{"formula": "CsMgF3", "sg": "Pm-3m", "case": "-3% uniaxial strain along [111]", "xc": "HSEsol", "calculated direct band gap [eV]": 8.909}
{"formula": "Mn2ZrTiO6 (manganese zirconium titanium oxide)", "sg": "R3, no. 146", "case": "-0.75% isotropic strain within the (0001) plane", "xc": "SevenNet-0 (machine-learned potential)", "volume [Å3/atom]": 11.9}
{"formula": "Nb", "sg": "Im-3m", "xc": "GFN1-xTB (tight binding)", "volume [Å3/atom]": 19.1, "lab value": "volume = 17.98 Å³/atom (diffraction)"}
{"formula": "Hf2SnO6 (hafnium tin oxide)", "sg": "P-3m1, no. 164", "xc": "PBE", "calculated direct band gap [eV]": 3.167}
{"formula": "SSeZn2", "sg": "P3m1, no. 156", "case": "+1% biaxial (0001) strain at constant perpendicular cell length", "xc": "PBE", "mean nearest-neighbour distance [Å]": 2.404, "minimum first-shell distance around Se [Å]": 2.466, "distance from Se to its farthest first-shell neighbor [Å]": 2.498}
{"formula": "La2AlRuO6 (lanthanum aluminum ruthenium oxide)", "sg": "R-3, no. 148", "xc": "rSCAN", "magnetic moment per atom [μB per atom]": 0.10}
{"formula": "HfZr2TiO8 (hafnium zirconium titanium oxide)", "sg": "Pm, no. 6", "case": "-1.5% isotropic strain within the (001) plane", "xc": "PBE", "directionally averaged hole effective mass (harmonic mean) [m0]": 3.232, "ΔE vs. the undeformed cell [meV atom⁻¹]": 2.722, "⟨σ∥⟩ (tension positive) [GPa]": -1.440}
{"formula": "Pb2BiNbO6", "sg": "Amm2", "xc": "RPBE", "remark": "doubtful: it relaxed to a cell whose proportions differ from the given one's by over 8%", "volume [Å3/atom]": 19.5}
{"formula": "Mo3WS8", "sg": "Imm2", "xc": "LDA", "remark": "doubtful", "CBM effective mass [m0]": 0.53}
{"formula": "rocksalt HfN", "xc": "PBEsol", "remark": "doubtful", "mean nearest-neighbour distance [Å]": 2.245}
{"formula": "Co3Cu4Ga", "sg": "P3m1", "xc": "SevenNet-0 (machine-learned potential)", "volume [Å3/atom]": 12.1}
{"formula": "Al6AsP5", "sg": "R3, no. 146", "xc": "SevenNet-0 (machine-learned potential)", "bulk modulus B [GPa]": 86}
{"formula": "rhombohedral Bi2Se3", "sg": "R-3m", "xc": "r²SCAN+D4", "CBM effective mass [m0]": 0.15, "lab value": "electron mass = 0.15 m_e (trigonal, density-of-states)"}
{"formula": "Na3As-type Li3P", "case": "+1% isotropic strain within the (11-20) plane", "xc": "PBEsol", "ΔE vs. the undeformed cell [meV atom⁻¹]": 0.890, "⟨σ∥⟩ (tension positive) [GPa]": 0.986}
{"formula": "Pb4SnTe5 (lead tin telluride)", "sg": "I4/mmm, no. 139", "xc": "PBE", "formation energy from the elements [eV atom⁻¹]": -0.39}
{"formula": "C15 CaAl2", "sg": "Fd-3m", "xc": "PBE", "average DOS within approximately ±0.2 eV of the Fermi level [states/eV per atom]": 0.456}